First-principles data

Crystal & Space group & System & observed & Theory & Remark & top zone-centre optical mode [cm-1] \\
\hline
ZrSiTe & - & isolated sheet & - & DFT (r2SCAN) & doubtful: differences from other cells or methods may come from unequal k-meshes, smearings or other settings; without LO-TO splitting & 337 \\
ordered Cs$_{0.5}$K$_{0.5}$Br & P$\bar{3}$m1 & +0.75% isotropic strain within the (0001) plane & - & PET-OMat-S (machine-learned potential) & without LO-TO splitting & 114 \\
monoclinic InSe & - & uniaxial ε_[010] = +2.25%, ε$_{⊥}$ = 0 & unstrained InSe (γ (3R), R3m): highest zone-centre phonon = 225 cm⁻¹ (single crystal, A1 nonpolar mode, Raman scattering) & PET-OMAD-S+D3(BJ) (machine-learned potential) & without LO-TO splitting & 217 \\
Ga$_{2}$AlSb$_{3}$ & Imm2 & +3% uniaxial strain parallel to [100] & - & vdW-DF-cx & without LO-TO splitting & 305 \\
ordered CsInBr$_{1.5}$Cl$_{1.5}$ & Fmm2 & - & - & SevenNet-0 (machine-learned potential) & without LO-TO splitting & 223 \\
AuAg & P4/mmm & - & - & CHGNet 0.3.0 (machine-learned potential) & without LO-TO splitting & 103 \\
ordered W$_{0.5}$Mo$_{0.5}$ & Cmmm & +0.5% uniaxial strain parallel to [001] & - & MACE-MPA-0 (machine-learned potential) & without LO-TO splitting & 227 \\
β-brass (CuZn) & Pm-3m & - & - & DFT (PBEsol) & without LO-TO splitting & 214 \\
AlN & Fm-3m & -3% biaxial strain in the (001) plane, other dimensions held & AlN (F-43m): highest zone-centre phonon = 646 cm⁻¹ (film, infrared spectroscopic ellipsometry) & DFT (PBEsol) & without LO-TO splitting & 599 \\
CaCdZn$_{6}$S$_{8}$ & P$\bar{4}$2m & - & - & DFT (PBE) & without LO-TO splitting & 339 \\
GeCSi$_{10}$ & Cm & [010], [001] shear strain component = +1.12% & - & DFT (PBE) & without LO-TO splitting & 664 \\
alpha-MnS & - & pressure: 6 GPa & MnS (rock salt, Fm-3m) at ambient pressure: highest zone-centre phonon = 185 cm⁻¹ (infrared reflectance) & DFT (PBE) & not the ground state; without LO-TO splitting & 269 \\
InTe & - & isolated sheet & - & DFT (PBEsol) & without LO-TO splitting & 204 \\
Pb$_{3}$S$_{2}$Se & Immm & uniaxial ε_[100] = +1.5%, ε$_{⊥}$ = 0 & - & PET-MAD-S 1.6 (machine-learned potential) & without LO-TO splitting & 193 \\
rock-salt SrTe & Fm-3m & - & - & PET-OMat-S (machine-learned potential) & without LO-TO splitting & 110 \\
trigonal Te & P3121 & +1.5% biaxial strain in the (0001) plane & unstrained Te (P3221): highest zone-centre phonon = 141 cm⁻¹ (Raman at room temperature) & PBEsol+D3 & without LO-TO splitting & 131 \\